Calculated properties

According to rev-vdW-DF2, ScNbN2Br2 [P-6m2] (remark: without LO-TO splitting) has a maximum zone-center phonon frequency (no LO-TO splitting) of 714 cm^-1.
At the PET-OMAD-S (machine-learned potential) level, NbPtSi2 [Pmmm] (remark: without LO-TO splitting) shows a maximum zone-center phonon frequency (no LO-TO splitting) of 349 cm^-1.
According to PET-OMat-S (machine-learned potential), Li2TaNbO6 [P4/m] (remark: without LO-TO splitting) has a maximum zone-center phonon frequency (no LO-TO splitting) of 865 cm^-1.
According to GFN1-xTB (tight binding), Pb4SSe3 [P4/mmm] (remark: without LO-TO splitting) has a maximum zone-center phonon frequency (no LO-TO splitting) of 232 cm^-1.
At the MACE-MPA-0 (machine-learned potential) level, BaPbZr2O6 [Pmm2] (remark: without LO-TO splitting) shows a maximum zone-center phonon frequency (no LO-TO splitting) of 690 cm^-1.
According to MACE-MPA-0+D3(BJ) (machine-learned potential), Sc2Se2Te [R3m] (remark: without LO-TO splitting) has a maximum zone-center phonon frequency (no LO-TO splitting) of 265 cm^-1.
According to PET-OMat-S (machine-learned potential), PbVCSn [P3m1] (remark: without LO-TO splitting) has a maximum zone-center phonon frequency (no LO-TO splitting) of 532 cm^-1.
At the vdW-DF-C09 level, NiAs-type NiTe [P63/mmc] (remark: without LO-TO splitting) shows a maximum zone-center phonon frequency (no LO-TO splitting) of 208 cm^-1.
At the EAM (force field) level, TiCu [P63/mmc] (remark: doubtful: it relaxed to a cell whose proportions differ from the given one's by over 8%; without LO-TO splitting) shows a maximum zone-center phonon frequency (no LO-TO splitting) of 284 cm^-1.
According to PBE+D3(BJ), wurtzite MgTe [P63mc] (+1.5% biaxial strain in the (0001) plane) (remark: without LO-TO splitting) has a maximum zone-center phonon frequency (no LO-TO splitting) of 260 cm^-1.
According to PBEsol, a two-dimensional crystal of GeBi2Te4 (under an in-plane biaxial strain of +3%) (remark: without LO-TO splitting) has a maximum zone-center phonon frequency (no LO-TO splitting) of 145 cm^-1.
At the PBE level, MoO3 [Pm-3m] (on the lattice of ReO3) (remark: without LO-TO splitting) shows a maximum zone-center phonon frequency (no LO-TO splitting) of 554 cm^-1. Experimentally, unstrained MoO3 (α, orthorhombic, Pnma) has a highest zone-centre phonon of 995 cm⁻¹ (powder, Raman-active modes only, Raman scattering).
At the PET-OMat-S (machine-learned potential) level, InGa2Al2Sb5 [R3m] (remark: without LO-TO splitting) shows a maximum zone-center phonon frequency (no LO-TO splitting) of 310 cm^-1.
According to PET-MAD-S 1.6 (machine-learned potential), NaBiSe2 [R-3m] (remark: without LO-TO splitting) has a maximum zone-center phonon frequency (no LO-TO splitting) of 169 cm^-1.
At the PBEsol level, HfZrTi2Se8 [P422] (remark: without LO-TO splitting) shows a maximum zone-center phonon frequency (no LO-TO splitting) of 291 cm^-1.
At the r²SCAN level, TaSi [Cmmm] (remark: without LO-TO splitting) shows a maximum zone-center phonon frequency (no LO-TO splitting) of 401 cm^-1.
According to MACE-MPA-0 (machine-learned potential), IrCu4Al7 [Pmmm] (remark: without LO-TO splitting) has a maximum zone-center phonon frequency (no LO-TO splitting) of 437 cm^-1.
At the PET-OMAD-S (machine-learned potential) level, AlBN2 [P3m1] (biaxial ε∥ = -3%, (0001) plane) (remark: without LO-TO splitting) shows a maximum zone-center phonon frequency (no LO-TO splitting) of 1172 cm^-1.
According to r²SCAN, CSiO4 [F-43m] (remark: without LO-TO splitting) has a maximum zone-center phonon frequency (no LO-TO splitting) of 1329 cm^-1.
At the RPBE level, ZrSiO4 [F-43m] (remark: without LO-TO splitting) shows a maximum zone-center phonon frequency (no LO-TO splitting) of 1018 cm^-1. Measurements on ZrSiO4 (zircon, tetragonal, I41/amd) find a highest zone-centre phonon of 1008 cm⁻¹ (Raman spectroscopy).
According to PBEsol, NaLiCl2 [P4/mmm] (remark: without LO-TO splitting) has a maximum zone-center phonon frequency (no LO-TO splitting) of 244 cm^-1.
According to PBEsol, Zn2ScAl3O8 [R-3m] (remark: without LO-TO splitting) has a maximum zone-center phonon frequency (no LO-TO splitting) of 710 cm^-1.
According to PET-OMat-S (machine-learned potential), TaHfWC3 [I4mm] (remark: without LO-TO splitting) has a maximum zone-center phonon frequency (no LO-TO splitting) of 657 cm^-1.
According to PBEsol, AgHgO [P4/mmm] (remark: without LO-TO splitting) has a maximum zone-center phonon frequency (no LO-TO splitting) of 449 cm^-1.